Simulation summary

| Compound | Symmetry | Case | Functional | Calculated bandgap [eV] | observed |
|---|---|---|---|---|---|
| orthorhombic GaAlSb2 | Pca21 | (110) surface plane, 10.6 Å slab | hybrid DFT (HSE06) | 0.55 | - |
| Co2Pd2Ni | I4mm | - | hybrid DFT (HSE06) | 0.00 | - |
| triclinic In3GaS6 | P1 | - | hybrid DFT (HSE06) | 2.34 | - |
| tetragonal Fe3B2 | P4/mbm | - | hybrid DFT (HSE06) | 0.00 | - |
| monoclinic TaWS3Se | Cm | isolated sheet, 1 monolayer | HSEsol | 0.00 | - |
| tetragonal Ta5W | P4/mmm | - | hybrid DFT (HSE06) | 0.00 | - |
| hexagonal FeCo4Pt | P6/mmm | (10-10) surface plane, 13.8 Å slab | DFT (r2SCAN) | 0.00 | - |
| triclinic Zn4Hf3SnO12 | P-1 | - | DFT-PBEsol | 2.54 | - |
| trigonal BaRhBiO6 | P312 | (11-20) surface plane, 8.1 Å slab | DFT (r2SCAN) | 0.16 | - |
| cubic Sn4TeSe3 | Pm-3m | - | LAK | 0.00 | - |
| Mg6Pt2Ag | P-3m1 | (10-11) surface, 10.8 Å film | hybrid DFT (HSE06) | 0.00 | - |
| CuHfP2 | P4/nmm | - | HSEsol | 0.00 | - |
| monoclinic VMoO5 | Cm | (010) surface plane, 9.3 Å slab | hybrid DFT (HSE06) | 0.00 | bulk VMoO5 (P4/n): optical gap 0.9 eV (direct allowed plot, lower of two edges, photoacoustic spectroscopy) |
| monoclinic Ti3Pt2Ni | P21/m | - | hybrid DFT (HSE06) | 0.00 | - |
| wolframite-type MgMoO4 | P2/c | (010) surface, 17.1 Å film | HISS | 4.91 | bulk MgMoO4 (C2/m): band gap 4.97 eV (single crystal, optical absorption edge) |
| Ca3STe2 | P63/mmc | - | hybrid DFT (HSE06) | 2.39 | - |
| tetragonal Y2RhAl4Ge2 | I4/mmm | (001) surface plane, 9.8 Å slab | HISS | 0.00 | - |
| monoclinic LiBaGaP2 | C2/m | - | HISS+SOC | 1.40 | - |
| tetragonal Cs2PtF4Cl2 | I4/mmm | (100) surface plane, 7.0 Å slab | hybrid DFT (HSE06) | 3.92 | - |
| Rb2CuCl2Br2 | Cmce | (001) surface, 3.6 Å film | DFT (r2SCAN) | 1.22 | bulk Rb2CuCl2Br2 (Cmce): optical gap 1.88 eV (powder, called the band gap by the source) |
| orthorhombic MgAuAg3 | Cmcm | - | hybrid DFT (HSE06) | 0.00 | - |
| orthorhombic La2AlSi | Amm2 | (010) surface plane, 9.0 Å slab | HISS+SOC | 0.00 | - |
| La3RuIn | - | (10-10) film, about 13 Å thick (on the ordered crystal's own axes) | BLYP | 0.00 | - |
| trigonal SrMnTeO6 | P312 | (11-20) surface plane, 7.6 Å slab | BEEF-vdW | 0.60 | - |
| orthorhombic Pd3In2Sb | Cmcm | (100) surface plane, 12.2 Å slab | hybrid DFT (HSE06) | 0.00 | - |
| tetragonal CuGa2AsTe2 | I-4m2 | (100) surface plane, 8.3 Å slab | hybrid DFT (HSE06) | 0.70 | - |
| ScMnNi3Cu3 | R3 | - | DFT-PBEsol | 0.00 | - |
| rhombohedral Ba4IrS6 | R-3c | - | hybrid DFT (HSE06) | 0.00 | - |
| monoclinic Eu2CN2Cl2 | C2/m | (100) surface plane, 9.4 Å slab | HSE12 | 2.49 | - |
| CaAl2Si2-type BaMg2As2 | - | (11-20) surface plane, 13.4 Å slab | HSE12s+SOC | 1.86 | - |
| tetragonal Cu2Al | I41/amd | (001) surface plane, 11.1 Å slab | hybrid DFT (HSE06) | 0.00 | - |
| tetragonal Al2SiSe | I-42d | (110) surface plane, 4.0 Å slab | hybrid DFT (HSE06) | 1.91 | - |